Q: What does PBE give for the bcc V(311) surface (6.8 Å thick film)?
A: The workfunction is 3.80 eV.
When V (Im-3m) is measured, the work function is 4.4 eV.

Q: What does PBEsol give for V_{O} (q = 0) in CNb2O (R-3m, #166) (28-atom cell, chemical potentials of the pure elements)?
A: The defect formation enthalpy ΔH_f is 3.01 eV.

Task: estimate the r²SCAN result for ordered Mg0.75Zn0.25O (R-3m, #166).
Answer: atomic volume 9.4 A^3/atom

Task: estimate the PBE result for a neutral C vacancy (site 4 of 5) in SnSi4C5 (P3m1) (30-atom cell) (remark: doubtful).
Answer: net magnetic moment of the simulation cell (spin only) 0.401 μ_B and highest spin moment of any atom 0.036 μ_B

Task: estimate the PBE+D3(BJ) result for a two-dimensional structure of Hf2S6Zr (C2/m, #12) (2L).
Answer: calculated VBM–CBM gap 1.06 eV

Q: What does PET-OMat-S (machine-learned potential) give for V_{Sn} (q = 0) (site 1 of 3) in ordered Sn0.3Si0.7 (Cm, #8) (Sn-rich environment, 30 atoms per supercell)?
A: The defect formation enthalpy ΔH_f is 2.77 eV.

Task: estimate the rVV10 result for SeTe (C2, #5).
Answer: atomic volume 31.0 A^3/atom

Task: estimate the r2SCAN+SOC result for Au2CuSn3 (R-3c) (remark: doubtful: it includes the strain energy of another functional's geometry).
Answer: E_form -0.09 eV/atom

Q: What does revPBE give for the AlCoRhTi(110) surface (P4mm, #99) (8.5 Å thick film) (remark: doubtful)?
A: The electronic DOS in a window of about ±0.2 eV centered on the Fermi energy is 0.347 states/eV per atom.

Q: What does PBE give for eta-AuSn4 (Ccce)?
A: The atomic volume is 26.1 A^3/atom.
Experimentally, AuSn4 (Aea2) has a volume of 24.84 Å³/atom (diffraction).

Task: estimate the PBE result for the tetragonal rutile O2V(100) surface (9.2 Å thick film).
Answer: surface energy per unit area 0.46 J/m²

Q: What does PBEsol give for hexagonal BaCoO3?
A: The electronic DOS in a window of about ±0.4 eV centered on the Fermi energy is 0.447 states/eV per atom, the near-E_F spin polarization is -71.98 % and the highest spin moment of any atom is 0.773 μ_B.
In the lab, it shows an ordered moment of 0.53 μB (for Co, by neutron diffraction, on a powder).

Q: What does PBE give for CaIrS3 (Cmcm, #63)?
A: The ρ is 5.782 g/cm3, the ⟨d_NN⟩ is 2.486 Å, the unit cell dimension a is 3.692 Å, the unit-cell parameter b is 11.60 Å, the unit cell dimension c is 8.812 Å and the average nearest-neighbor distance around S (CN = 2) is 2.394 Å.

Task: estimate the PBEsol result for AlCoRu (I4mm, #107).
Answer: lowest optical-branch frequency at the BZ center (negative for an imaginary mode) 227.3 cm^-1

Q: What does rev-vdW-DF2 give for a two-dimensional structure of 3R-MoSSe (R3m, #160) (2L) (remark: doubtful)?
A: The ionization potential is 4.49 eV.

Task: estimate the PBEsol result for BiGe2SbSe4Te (Cm, #8).
Answer: E_form -0.20 eV/atom